Computed values

NiCu3Ag2 (P-3m1) was studied in LDA, where its atomic volume equals 12.7 A^3/atom.

PdIn2F6 (Fm-3m) was studied in SevenNet-l3i5 (machine-learned potential), where its lowest zone-centre optic mode frequency (negative when imaginary) equals -127.1 cm^-1.

Sc3PtRh2Ga3 (P-62m) was studied in LDA (remark: doubtful: it includes the strain energy of another functional's geometry), where its formation energy equals -0.94 eV per atom.

Cr3N (P6_322) was studied in GGA-PBEsol, where its lowest zone-centre optic mode frequency (negative when imaginary) equals 150.6 cm^-1.

Mg4TaVAs6 (Cm) was studied in GGA-PBEsol, where its formation energy equals -0.18 eV per atom.

Sc3TiBi2P2 (P3m1) was studied in PBEsol+DMFT, where its maximum dynamically screened moment of a d shell in the paramagnetic state equals 0.249 Bohr magnetons, its largest instantaneous d-shell moment m_inst equals 1.635 Bohr magnetons and its mass enhancement factor equals 1.083.

Within GGA-PBEsol, CsBe4As3 (P4/mmm) is found to have a Θ_D (elastic) of 355.7 K.

Within PBEsol+SOC, K2CoF2Br2 (C2/m) is found to have a largest single-site spin moment (m_max) of 2.539 Bohr magnetons and a max. abs. orbital moment on a single atom of 0.191 Bohr magnetons.

Within r²SCAN, Si2GeO6 (Cc) is found to have an average electronic part of the relative permittivity of 2.535 and a zero-frequency electronic refractive index (directional average) of 1.592.

Within r2SCAN+rVV10, Ti4Ni4In2BiSb (I-4) is found to have a formation energy of -0.47 eV per atom.

Within MACE-MPA-0 (machine-learned potential), NaBaYWO6 (F-43m) (remark: without LO-TO splitting) is found to have a highest phonon wavenumber at q = 0 (without LO–TO splitting) of 829 cm^-1.

Within PET-MAD-S 1.6 (machine-learned potential), Cu2GeTe3 (Imm2) is found to have a lowest zone-centre optic mode frequency (negative when imaginary) of 52.30 cm^-1.

Nb2WCN2 (Pm) was studied in r²SCAN, where its calculated bandgap energy equals 0.00 eV.

VGe2 (P6222) was studied in LDA, where its atomic volume equals 13.9 A^3/atom.

NaCaLuH6 (P-6) (at 5 GPa) was studied in PET-OMat-S (machine-learned potential), where its lowest zone-centre optic mode frequency (negative when imaginary) equals 72.85 cm^-1.

Within r²SCAN, KAlC2O6 (R-3) (remark: without LO-TO splitting) is found to have a highest phonon wavenumber at q = 0 (without LO–TO splitting) of 1453 cm^-1.

Within PBEsol+DMFT, HfTiSe3Te (P3m1) is found to have a maximum dynamically screened moment of a d shell in the paramagnetic state of 0.116 Bohr magnetons, a largest instantaneous d-shell moment m_inst of 1.455 Bohr magnetons and a mass enhancement factor of 1.122.

In experiments on unstrained LiNbO2 (P63/mmc), the volume is 9.66 Å³/atom (diffraction). Within PET-OMat-S+D3(BJ) (machine-learned potential), LiNbO2 (P6_3/mmc) (biaxial ε_∥ = +2%, (10-10) plane) is found to have an atomic volume of 9.8 A^3/atom.

Within GGA-PBEsol, Mg2YPd2 (I4/mmm) (remark: without LO-TO splitting) is found to have a highest phonon wavenumber at q = 0 (without LO–TO splitting) of 346 cm^-1.

Ca3Al2GaSi2TaO14 (C2) was studied in LDA, where its calculated bandgap energy equals 4.40 eV.

Within M06, BaSrTe2 (P4/mmm) (uniaxially strained by +2% along [001]) is found to have a calculated bandgap energy of 3.03 eV.

Within r²SCAN, La2CoAg3Si4 (C222) (remark: not the ground state) is found to have a formation energy of -0.49 eV per atom.

Ag2LiRhH6 (P-3m1) was studied in GGA-PBEsol, where its Θ_D (elastic) equals 200.9 K.

Within HSE, Sb2GaP3 (R3) (on the lattice of In2GaP3) is found to have a density of states within about 0.4 eV of the Fermi energy of 0.353 states/eV per atom.